PBEsol predicts that the (11-20) surface of InNbSi2 (R3m) (3.4 Å film) has an E_vac − E_F of 4.45 eV.
r2SCAN predicts that Hf6C5 (C2/m) has an a-axis lattice constant of 5.691 angstrom, a b lattice parameter of 9.837 angstrom, a lattice parameter c of 5.691 angstrom and a β angle of the conventional unit cell of 109.5 degrees.
PBE gives the (110) surface of cesium hexafluorosilicate (Fm-3m) (9.4 Å film) a surface energy per unit area of 0.19 J/m².
RPBE gives MoOS (F-43m) a theoretical E_g of 0.41 eV.
WC gives the (110) surface of In2NP (Pmc21) (16.6 Å film) an ionisation energy of 5.05 eV.
PBEsol predicts that a thin (110)-oriented layer of V2CB (about 8 Å thick ({100} on the underlying cubic axes)) has a DOS within ~0.2 eV of E_F of 0.426 states/eV per atom.
PBEsol predicts that the (11-20) surface of GeSb2Se4 (R-3m) (3.8 Å film) has a surface energy per unit area of 0.06 J/m².
GFN1-xTB (tight binding) gives Cu4Br3Cl (P-43m) a V/N of 23.5 Å^3/atom.
PBE gives a Se atom occupying an As lattice site (next to 2 Ga and 2 In) in In3GaAs3Bi (Amm2) (1 in 12) (remark: doubtful: it includes the strain energy of another functional's geometry) a ΔE_sub of -0.34 eV.
PBE predicts that Ti2NbTa2C5 (R3m) has an a-axis lattice constant of 3.134 angstrom and a lattice parameter c of 38.27 angstrom.
PBEsol predicts that SnSeS (Imma) has an a-axis lattice constant of 7.396 angstrom, a b lattice parameter of 7.633 angstrom, a lattice parameter c of 10.53 angstrom, a crystal density of 5.132 g/cm3, a mean NN distance of 2.623 angstrom and a min. internuclear distance of 2.585 angstrom.
PBE predicts that BaPtSb (P-6m2) has an a-axis lattice constant of 4.600 angstrom, a lattice parameter c of 4.973 angstrom, a crystal density of 8.274 g/cm3, a mean NN distance of 2.983 angstrom and a min. internuclear distance of 2.656 angstrom. When it is measured, a = 4.535, c = 4.884 Å (ordered AlB2 type).
r²SCAN+rVV10 predicts that WS2 (P63/mmc) has a V/N of 18.1 Å^3/atom. In experiments on it, the volume is 17.68 Å³/atom (diffraction).
PBE+D3(BJ) gives NbMoS4 (Cm) an E_f of -1.08 eV/atom.
PBEsol gives a Br atom occupying a S lattice site (site 4 of 5) in Zn6S5Te (P3m1) (1 in 20) an a-axis lattice constant of 3.906 angstrom, a lattice parameter c of 19.05 angstrom, an average distance from the impurity site to the 4 nearest atoms of 2.635 angstrom and a change in cell volume per atom of 1.930 %.
LDA predicts that the (010) surface of CsNC (Amm2) (14.4 Å film) has a theoretical E_g of 4.15 eV.